Simulation summary

Crystal & Symmetry & Case & Method & Result & observed \\
\hline
SnHfCd$_{2}$O$_{6}$ & C2/m, no. 12 & - & vdW-DF-cx & atomic volume 12.6 Å³/atom & - \\
tetragonal ZrO$_{2}$ & - & - & AM05 & conduction-band effective mass 0.77 m_0 & - \\
TiHfSr$_{3}$O$_{7}$ & I4mm, no. 107 & - & DFT (r2SCAN) & unit-cell edge length a 4.018 Å; c 20.58 Å; volumetric mass density 6.011 g/cm3; avg. NN distance r$_{NN}$ 2.133 Å; min. Hf–1NN distance 2.009 Å; maximum first-shell bond length around hafnium 2.096 Å & - \\
cubic perovskite LaScO3 & Pm-3m & - & DFT (LDA) & calculated electronic band gap 2.59 eV & LaScO3 (Pnma): band gap 6.0 eV (onset of optical conductivity) \\
Sr2CaTi2O7 & I4mm & - & MACE-MPA-0+D3(BJ) (machine-learned potential) & formation enthalpy -3.33 eV/atom & - \\
MgSr$_{3}$Si$_{8}$ & R32, no. 155 & - & DFT (PBE) & volumetric mass density 3.138 g/cm3; avg. NN distance r$_{NN}$ 2.626 Å; unit-cell edge length a 9.162 Å; c 11.18 Å; mean Mg-site bond distance (CN = 8) 3.144 Å & - \\
TiO2 & Pbcn & on the lattice of SnO2 & DFT (PBEsol) & avg. NN distance r$_{NN}$ 1.882 Å; mean Ti-site bond distance (CN = 6) 2.086 Å & - \\
zinc-blende Si$_{0.5}$Ge$_{0.5}$ & - & - & GFN1-xTB (tight binding) & energy relative to the R$\bar{3}$m phase 4.42 meV/atom & - \\